Within PBEsol, trigonal HfSi4C5 in P3m1, no. 156 is found to have an average electron effective mass of 1.02 m₀.
Within PBE, rhombohedral Mn2FeTe3 (manganese iron telluride) in R32, no. 155 is found to have a cell volume per atom of 21.1 Å3/atom.
GeZrO3 in Pm-3m (on the lattice of SnZrO3) was studied in PBEsol, where its mean NN distance equals 2.231 Å and its average Ge-site bond length (12 nearest neighbors) equals 2.914 Å.
MnP4 in I4/mmm (started as I4/mmm) was studied in PBE (remark: not the ground state), where its average DOS within approximately ±0.2 eV of the Fermi level equals 0.488 states/eV per atom, its spin polarization near EF equals -9.83 % and its largest on-site spin moment equals 1.633 μB.
Within PBE, a sheet of TaSeS is found to have an average DOS within approximately ±0.2 eV of the Fermi level of 0.772 states/eV per atom.
Within r²SCAN, rhombohedral LiAc4HgGe2 (lithium actinium mercury germanide) in R-3m, no. 166 is found to have a calculated band gap of 0.00 eV.
Within r²SCAN+rVV10, Pb3MgO4 in P4/mmm is found to have a cell volume per atom of 16.8 Å3/atom.
hexagonal Co8SiGe3 in P-6m2, no. 187 was studied in r²SCAN (remark: doubtful: it includes the strain energy of another functional's geometry), where its ΔHf equals -0.02 eV per atom.
tetragonal intermetallic FePdNi6 in P4/mmm, no. 123 ((001) in-plane biaxial strain of +4.5%, no out-of-plane cell relaxation) was studied in PET-OMat-S (machine-learned potential), where its strain energy per atom equals 52.27 meV per atom and its mean in-plane normal stress in the tension-positive convention equals 14.53 GPa.
Within PBEsol, tetragonal CrN (chromium nitride) in I4/mmm, no. 139 (at 2.5 gigapascals) (remark: doubtful) is found to have an average DOS within approximately ±0.4 eV of the Fermi level of 0.642 states/eV per atom.
As measured, unstrained YCuTe2 (low-temperature trigonal, P-3m1) has a band gap of 0.6 eV (ceramic). Within PBEsol, trigonal YCuTe2 (yttrium copper telluride) in P3m1, no. 156 ((10-10) in-plane biaxial strain of +2.4%, no out-of-plane cell relaxation) is found to have a calculated band gap of 0.45 eV.
ScInN2 in P4/mmm (+1% uniaxial strain along [110]) was studied in r²SCAN, where its minimum optical phonon frequency ω_min at the Γ point (imaginary modes negative) equals 152.6 cm⁻¹.
orthorhombic intermetallic IrCo5 in Amm2, no. 38 (at 6 gigapascals) was studied in PBEsol, where its average DOS within approximately ±0.2 eV of the Fermi level equals 1.107 states/eV per atom, its spin polarization near EF equals -18.67 % and its largest on-site spin moment equals 1.798 μB.
Within PBEsol, trigonal intermetallic InAuNiSn in P3m1, no. 156 is found to have an average DOS within approximately ±0.2 eV of the Fermi level of 0.531 states/eV per atom and an average vF of 7.310 10⁵ m/s.
Within PBE, an atomically thin sheet of Zr2HfSnTe8 (zirconium hafnium tin telluride) (strained +0.8% along both in-plane axes) is found to have a vacuum work function of 5.26 eV.
Within PBE, cubic intermetallic LaIn3 in Pm-3m, no. 221 is found to have an average DOS within approximately ±0.2 eV of the Fermi level of 0.525 states/eV per atom.
AuCu3-type YSn3 in Pm-3m, no. 221 (-3.6% [111] uniaxial strain) was studied in optB88-vdW (remark: without LO-TO splitting), where its highest-frequency Γ mode without LO–TO splitting equals 145 cm⁻¹.
Sr2SnTiO6 in P4/mmm (started as P4mm) was studied in r²SCAN (remark: doubtful: it includes the strain energy of another functional's geometry), where its ΔHf equals -2.99 eV per atom.
GaBPSb in R3m was studied in r²SCAN (remark: without LO-TO splitting), where its highest-frequency Γ mode without LO–TO splitting equals 689 cm⁻¹.
Measurements on Cu2O (Pn-3m) find a Poisson's ratio of 0.453 (Cu2O type, 293 K, Hill average from single-crystal elastic constants, ultrasonic pulse) and a longitudinal speed of sound of 4.5 km/s (single crystal). cuprite Cu2O was studied in PBEsol, where its Poisson's ratio νH in the Hill approximation equals 0.480 and its isotropic aggregate VP equals 4.681 km/s.
orthorhombic intermetallic Ba3SrBi2 in Immm, no. 71 (biaxially strained by -1.5% in the (010) plane) was studied in PET-OMat-S (machine-learned potential), where its strain energy per atom equals 2.849 meV per atom and its mean in-plane normal stress in the tension-positive convention equals -0.689 GPa.
γ′-Fe4C was studied in r²SCAN, where its total density of states (TDOS) at EF equals 0.652 states/eV per atom, its spin polarization near EF equals -61.94 % and its largest on-site spin moment equals 3.130 μB.
monoclinic GaAlO3 (gallium aluminum oxide) in Cm, no. 8 was studied in MACE-MPA-0 (machine-learned potential), where its cell volume per atom equals 10.3 Å3/atom.
orthorhombic PdNiSi2 (palladium nickel silicide) in Pmn21, no. 31 was studied in PW91 (remark: doubtful: it includes the strain energy of another functional's geometry), where its ΔHf equals -0.46 eV per atom.
Within revPBE, monoclinic LaYTa2O8 (lanthanum yttrium tantalum oxide) in C2, no. 5 is found to have a calculated direct band gap of 4.232 eV.
Experiment gives unstrained KSrCO3F (P-6m2) a volume of 16.07 Å³/atom (293 K, diffraction). Within PBE, hexagonal KSrCO3F in P-6m2, no. 187 (biaxially strained by +2% in the (11-20) plane) is found to have a cell volume per atom of 17.2 Å3/atom.
Within PET-OMat-S (machine-learned potential), monoclinic In5AlSbPAs4 in Pm, no. 6 is found to have a ΔHf of -0.22 eV per atom.
Within r²SCAN, triclinic Hf3ZrO8 (hafnium zirconium oxide) in P1, no. 1 is found to have a hole conductivity effective mass (directional harmonic mean) of 1.889 m₀.
Within LDA, NaCl-type ScSb (remark: without LO-TO splitting) is found to have a highest-frequency Γ mode without LO–TO splitting of 225 cm⁻¹.
rhombohedral BiAlO3 (at 5 gigapascals) was studied in r²SCAN, where its calculated band gap equals 3.31 eV.
wurtzite AlN in P63mc (+0.5% uniaxial strain along [0001]) was studied in PBEsol, where its average transverse strain equals -0.101 %.
Within PBE+rVV10L, cubic intermetallic NiTa2 in Fm-3m, no. 225 is found to have an average DOS within approximately ±0.2 eV of the Fermi level of 1.245 states/eV per atom.